First-principles data

| crystal | space group | case | lab value | functional | remark | result |
|---|---|---|---|---|---|---|
| SrPbSn2O6 | P4/mmm | - | - | HSE06@PBE | - | calculated direct gap Eg,dir 4.167 eV |
| MoAl | Cmmm, #65 | +4.5% uniaxial strain along [100], other dimensions held | - | DFT (PBEsol) | - | lowest ω_opt(Γ) (< 0 if imaginary) 92.67 cm⁻¹ |
| Rb2CaH2Cl2 | P4/mmm | - | - | r2SCAN+D3(BJ) | doubtful: it includes the strain energy of another functional's geometry | formation energy from the elements -1.50 eV atom⁻¹ |
| LiMg2Sn | Cm, #8 | - | - | DFT-LDA | - | mean atomic volume 20.6 Å³ per atom |
| Hg4SeTe3 | P-43m, #215 | -1.2% uniaxial strain along [111] | - | PBE+D3 | - | E_strain 0.454 meV per atom; longitudinal stress in uniaxial tension (+) or compression (−) -0.482 GPa |
| 4H-ZnS | - | - | ZnS (F-43m): highest zone-centre phonon 276.9 cm⁻¹ (inelastic neutron scattering at room temperature) | CHGNet 0.3.0 (machine-learned potential) | without LO-TO splitting | highest Γ-point phonon frequency 275 cm⁻¹ |
| ZrSi2C3 | P63mc, #186 | - | - | SevenNet-0 (machine-learned potential) | without LO-TO splitting | highest Γ-point phonon frequency 851 cm⁻¹ |
| YNbO4 | I-4m2 | - | - | DFT (r2SCAN) | - | formation energy from the elements -3.38 eV atom⁻¹ |
| YSc4N5 | Immm, #71 | -3% biaxial strain in the (001) plane | - | PET-OMat-S (machine-learned potential) | - | mean atomic volume 11.6 Å³ per atom |
| beta-Ag2Te | P21/c | -0.8% biaxial strain in the (010) plane | - | DFT (r2SCAN) | - | E_strain 0.941 meV per atom; mean biaxial stress (tension positive) -0.816 GPa |
| WMoN2 | P-3m1, #164 | +1.6% biaxial strain in the (0001) plane | - | DFT (PBE) | - | lattice parameter a 2.905 Å; c 5.689 Å; mass density 12.30 g/cm³; avg. NN distance rNN 2.195 Å; shortest Mo–neighbor distance in the first coordination shell 2.207 Å; longest center-to-vertex distance in the Mo coordination polyhedron 2.207 Å |
| HfCoSi2 | Pmmm, #47 | - | - | DFT (PBEsol) | - | formation energy from the elements -0.46 eV atom⁻¹ |
| MgCo7O8 | P3m1, #156 | -0.75% uniaxial strain along [0001] | - | MACE-MPA-0 (machine-learned potential) | not the ground state | mean atomic volume 12.4 Å³ per atom |
| MgCu2SnTe4 | I-4, #82 | - | - | PET-MAD-S 1.6 (machine-learned potential) | - | lowest ω_opt(Γ) (< 0 if imaginary) 52.71 cm⁻¹ |
| zinc-blende SiGe | F-43m, #216 | - | - | SevenNet-0 (machine-learned potential) | - | polycrystalline shear modulus in the Voigt-Reuss-Hill approximation 31.46 GPa; Hill-averaged Young's modulus 83.07 GPa; elastic modulus C11 114.2 GPa; elastic modulus C12 58.28 GPa; elastic modulus C44 34.03 GPa |
| MgZnTe2 | Cmmm | - | - | hybrid DFT (HSE06) | - | calculated energy band gap 2.37 eV |
| BaSnF6 | P2/m | - | - | DFT (PBE) | - | electron effective mass 0.67 m_0 |
| Na8InHg3Pb4 | P-6m2, #187 | +1.5% biaxial strain in the (0001) plane | - | PBEsol+D3(BJ) | - | N(E) within ~0.4 eV of EF 0.320 states/eV per atom |
| TiC | P63mc, #186 | - | - | DFT-LDA | - | total DOS at the Fermi energy 0.134 states/eV per atom |
| ScGe2SbTe5 | P3m1, #156 | +1.5% biaxial strain in the (0001) plane | - | rev-vdW-DF2 | - | relative change in the (0001) interplanar spacing -1.222 % |
| ZnAl2O4 spinel | Fd-3m | - | - | PBE+D3 | - | calculated energy band gap 3.83 eV |
| CsSbP2 | Fd-3m, #227 | - | - | SevenNet-l3i5 (machine-learned potential) | - | lowest ω_opt(Γ) (< 0 if imaginary) -123.1 cm⁻¹ |
| Sc3InN4 | C2/m | -1.5% biaxial strain in the (001) plane | - | DFT (PBE) | - | lattice parameter a 10.50 Å; unit-cell parameter b 3.185 Å; c 5.631 Å; mass density 5.461 g/cm³; avg. NN distance rNN 2.224 Å; shortest N–neighbor distance in the first coordination shell 2.203 Å |
| HfTaSi | Ima2 | - | - | DFT (r2SCAN) | - | lattice parameter a 5.126 Å; unit-cell parameter b 6.335 Å; c 6.324 Å; mass density 12.53 g/cm³; avg. NN distance rNN 2.651 Å |